Calculated properties

Compound & Symmetry & System & Theory & Remark & Result & observed \\
\hline
Zr$_{2}$TiS$_{3}$Cl$_{3}$ & Pmmn & - & r²SCAN+rVV10 & - & magnetic moment 0.0 μB per atom & - \\
ScHf$_{2}$TaO$_{8}$ & Immm & - & PBE0 & - & formation energy -3.5 eV per atom & - \\
double perovskite NiMnIn$_{2}$O$_{6}$(010) surface & - & - & r²SCAN+U & - & surface energy 1.6 J/m² & - \\
TlFeO2 & R3m, #160 & - & r²SCAN+U & - & density 8.95 g/cm³; energy above competing phases 158 meV/atom & - \\
LaMg$_{2}$NbN$_{4}$ & I$\bar{4}$2m & - & r2SCAN & - & density 5.01 g/cm³; energy above competing phases 35 meV/atom; cohesive energy 5.40 eV/atom & - \\
CsSbAs & C2/m & - & DD-RSH-CAM with spin-orbit coupling & - & calculated excess of the least direct gap over the band gap by DD-RSH-CAM 0.03 eV & - \\
MgPdF$_{6}$ & R$\bar{3}$ & temperature: 300 & Boltzmann equation in r²SCAN & - & mean lattice thermal conductivity in r2SCAN at 300 K 10.3 W/(m K); lattice thermal conductivity in its worst direction at 300 K by the Boltzmann equation in r2SCAN 9.01 W/(m K); ratio of the best direction's lattice thermal conductivity to the worst's at 300 K by the Boltzmann equation in r2SCAN 1.44; mean width of the phonons, as a share of their frequency, at 300 K by the Boltzmann equation in r2SCAN 1.81 %; share of the lattice thermal conductivity that is tunnelling between modes at 300 K by the Boltzmann equation in r2SCAN 3.06 % & - \\
PrNi$_{2}$Si$_{2}$ & I4/mmm & - & r2SCAN & - & bulk modulus 133 GPa & - \\
Er$_{2}$Au$_{2}$Sn & P4$_{2}$/mnm & - & r2SCAN & - & density 12.49 g/cm³; energy above competing phases 38 meV/atom; states at Fermi level 0.28 per eV per atom & - \\
CoNiBe$_{2}$ & Fm$\bar{3}$m & reaction: uptake_O2 & the RPA on a reaction (on r²SCAN's orbitals) & - & energy given off on taking up O2 by the RPA 11.22 eV per molecule & - \\
Li$_{2}$Mg$_{12}$ScAlO$_{16}$ & R$\bar{3}$m & - & r2SCAN & - & density 3.55 g/cm³; energy above competing phases 16 meV/atom; cohesive energy 5.39 eV/atom & - \\
TiTa$_{3}$N$_{4}$ & Pm$\bar{3}$m & - & r2SCAN & - & spin polarisation of the current, negative for the minority spin 0.00 %; lowest plasma frequency of any direction 10.41 eV; highest plasma frequency of any direction 10.41 eV; resistivity times mean free path 4.8 10⁻¹⁶ Ω m²; resistivity times mean free path, along the best axis 4.8 10⁻¹⁶ Ω m²; resistivity times mean free path, along the worst axis 4.8 10⁻¹⁶ Ω m² & - \\
Ge$_{3}$P$_{4}$ & P$\bar{4}$3m & - & r2SCAN & - & electronic permittivity by r2SCAN 14.06 & - \\
CoPTe & P2$_{1}$3 & - & HSE06 & - & calculated least direct gap 1.40 eV & - \\
Ti$_{2}$AlGe$_{3}$ & Amm2 & spin-orbit: if heavy & r2SCAN & - & resistivity at 300 K of a square wire 8 nm wide in r2SCAN, with any correction for spin-orbit coupling 30.0 μΩ cm & - \\
copper aluminum telluride (CuAlTe$_{2}$) & P$\bar{4}$m2 & - & r2SCAN & - & volume 27 Å³ per atom & - \\
Li4B3C5 & Pmm2 & - & PBEsol & - & magnetic moment 0.0 μB per atom & - \\
LuCuZnAs2 & P3m1 & temperature: 900, bands: hse06, carriers: holes, doping: 19 & AMSET without the carriers' screening of phonons (r²SCAN's bands fitted to HSE06's, with spin-orbit coupling) & - & Seebeck coefficient with 10¹⁹ holes per cm³ at 900 K by AMSET 237 μV/K; peak power factor with holes at 900 K by AMSET 38.3 μW/(cm K²); peak power factor with holes at 900 K by AMSET along the best axis 38.9 μW/(cm K²); ratio of the best axis's peak power factor with holes at 900 K by AMSET to the worst axis's at that doping 1.0; peak figure of merit with holes at 900 K for an assumed lattice 1.04 & - \\
CaZr$_{2}$N$_{3}$ & C2/m & - & r²SCAN, for the best-conducting or the mean polarisation & - & energy of the lowest plasmon for the best-conducting or the mean polarisation 1.91 eV & - \\
PrNdTe$_{2}$ & P4/mmm & - & r²SCAN+rVV10 & 4f moments left out & magnetic moment 0.0 μB per atom & - \\
tantalum monocarbide (TaC) & P6$_{3}$/mmc & - & PBEsol & - & resistivity times mean free path 24.0 10⁻¹⁶ Ω m²; resistivity times mean free path, along the best axis 23.5 10⁻¹⁶ Ω m²; resistivity times mean free path, along the worst axis 24.2 10⁻¹⁶ Ω m²; spin polarisation of the current, negative for the minority spin 0.00 % & - \\
Mg$_{4}$CuAg$_{3}$Sb$_{4}$(111) surface & I$\bar{4}$c2 & - & r²SCAN+rVV10 & - & surface energy 0.8 J/m² & - \\
irarsite (IrAsS) & P213 & - & HSE06, on the structure from r²SCAN+rVV10 & - & electronic permittivity in HSE06 12.53 & - \\
Be$_{6}$GeO$_{8}$ & I$\bar{4}$2m & temperature: 300 & Boltzmann equation in r²SCAN & - & mean lattice thermal conductivity in r2SCAN at 300 K 69.7 W/(m K); lattice thermal conductivity in its worst direction at 300 K by the Boltzmann equation in r2SCAN 55.34 W/(m K); ratio of the best direction's lattice thermal conductivity to the worst's at 300 K by the Boltzmann equation in r2SCAN 1.39; mean width of the phonons, as a share of their frequency, at 300 K by the Boltzmann equation in r2SCAN 0.29 %; share of the lattice thermal conductivity that is tunnelling between modes at 300 K by the Boltzmann equation in r2SCAN 0.60 % & - \\
Mg30CoTiO32 & P4/mmm & - & Boltzmann equation in r²SCAN+U & without scattering by spins & ratio of the best direction's lattice thermal conductivity to the worst's at 300 K by the Boltzmann equation in r2SCAN+U 1.05; lattice thermal conductivity in its worst direction at 300 K by the Boltzmann equation in r2SCAN+U 25.96 W/(m K); mean lattice thermal conductivity in r2SCAN+U at 300 K 26.4 W/(m K) & - \\
LiPd2Be15 & P-6m2 & - & r2SCAN & - & magnetic moment 0.0 μB per atom & - \\
vanadia (V$_{2}$O$_{5}$) & P4 & - & HSE06 & - & calculated least direct gap 2.66 eV & V2O5 (Pmmn): smallest direct gap 2.3 eV (powder, diffuse reflectance) \\
GeVF$_{8}$ & Pmna & - & r²SCAN+U+rVV10 & - & density 3.87 g/cm³; energy above competing phases 10 meV/atom & - \\
Ca3Mg2Al4Si4P2 & C2/m & - & r2SCAN & - & formation energy -0.6 eV per atom & - \\
WMo$_{6}$ & R$\bar{3}$m & - & r²SCAN+D4 & - & density 11.56 g/cm³; energy above competing phases 1 meV/atom; states at Fermi level 0.53 per eV per atom & - \\
Os4Te3Se5 & R3 & - & a learned potential, quasi-harmonic to first order, on a structure that the potential relaxed and DFT didn't & - & mean linear thermal expansion at 300 K by a learned potential 6.5 10⁻⁶/K; mean linear thermal expansion from 300 to 1000 K by a learned potential 6.8 10⁻⁶/K; mean Grüneisen parameter at 300 K by a learned potential 1.53; thermal pressure coefficient at 300 K by a learned potential 3.10 MPa/K; thermal expansion along a at 300 K by a learned potential 6.6 10⁻⁶/K; thermal expansion along b at 300 K by a learned potential 6.6 10⁻⁶/K & - \\
KDyTe2 & R-3m & - & r²SCAN+rVV10 & - & shear modulus 21 GPa; Young's modulus 52 GPa & - \\